First-principles data

Calculations on tetragonal CsGdTe₄ (space group P4/nbm) with r2SCAN+rVV10 yield a calculated VBM–CBM gap of 0.5 eV.
Calculations on sulvanite-type Cu3TaSe4 (space group P-43m) with HSE06 yield a calculated VBM–CBM gap of 2.4 eV. Measurements on it find a band gap of 2.36 eV (powder, optical measurement).
With r2SCAN energies of spin-polarised determinants, we obtain for NV⁻ in diamond at (+1.5, +1.5, +1.5)% strain an E(S=0) − E(S=1) of 0.28 eV.
Calculations on Zr3Cu4Si6 (space group I4/mmm) with r²SCAN yield a calculated VBM–CBM gap of 0.0 eV.
Calculations on cubic Ti₃SnB (space group Pm-3m) with r2SCAN+rVV10 yield a cell volume per atom of 16 A^3/atom.
Calculations on trigonal Li₃LaBi₂ (space group P-3m1) with r2SCAN+rVV10 yield a formation energy per atom of -0.9 eV atom⁻¹.
With r²SCAN, we obtain for hexagonal BaTiSi₃O₉ (space group P-6c2) a net magnetic moment μ of 0.0 μ_B/atom.
Calculations on F (CN = 3) in HfO₂ (t = 2 nm) on a SiO₂ IL (t_IL = 1.205 nm, dipole = +0.4 V) with HSE06 trap levels in a multiphonon trap-assisted tunnelling and Tsu-Esaki device model yield a common logarithm of the gate leakage in amperes per square centimeter of -3.26.